Simulation summary

With an optimally tuned hybrid, we obtain for layered perovskite Ca3Ti2O7 a computed band-gap energy of 4.64 eV. As measured, it has a band gap of 3.94 eV (single crystal, 300 K, optical absorption). Calculations on RbKSiO3 [C2/m] with r2SCAN yield a formation energy from the elements of -2.50 eV atom⁻¹.